PBEsol gives the (100) facet of HgSe (mercuric selenide) in Pmmn, orthorhombic (8.7-Å-thick slab) a conduction band minimum below the vacuum level of 4.79 eV.

MS-B86bl predicts that CdCu2Mg2PtY3 in Amm2, orthorhombic has an electronic DOS in a window of about ±0.4 eV centered on the Fermi energy of 0.821 states/eV per atom and a mixing energy relative to Mg3Y3PtCu2 and Cd3Y3PtCu2 in the P-62m structure of -9.232 meV atom⁻¹.

PBEsol predicts that Cd3CuTi8 in C2/m, monoclinic (remark: doubtful: the cell and its end members may not have kept one structure) has a mixing energy relative to Ti2Cu and Ti2Cd in the I4/mmm structure of 37.79 meV atom⁻¹.

PBE0-1/3 gives a H_Ga center in InGaZnO4 (IGZO) in R3m, rhombohedral (substitution level 1/4) a computed largest Eg near the Fermi energy of 2.165 eV, a net μ_spin per cell of 2 μB and a maximum local spin moment of 0.488 μB. In the lab, undoped InGaZnO4 (R-3m) shows a band gap of 3.27 eV (powder, optical gap).

r2SCAN gives the (010) surface of MnFe2Co3 in Cmmm (4.0 Å film) a net magnetization of 2.46 μB/atom.

r2SCAN predicts that the (11-20) facet of CHfSZr in R3m, rhombohedral (10.1-Å-thick slab) has an electronic DOS in a window of about ±0.2 eV centered on the Fermi energy of 0.385 states/eV per atom.

PBEsol gives Cu2ZnSiTe4 in Fmm2 a computed band-gap energy of 0.20 eV. In experiments on Cu2ZnSiTe4 (stannite, I-42m), the band gap is 1.47 eV (300 K, direct).

DD-r²SCANH predicts that a neutral H_i center in AlF6MnTl in P312, trigonal (27-atom supercell) has a computed energy separation between the highest filled and lowest empty states of 6.306 eV, a net μ_spin per cell of 14 μB and a maximum local spin moment of 4.693 μB.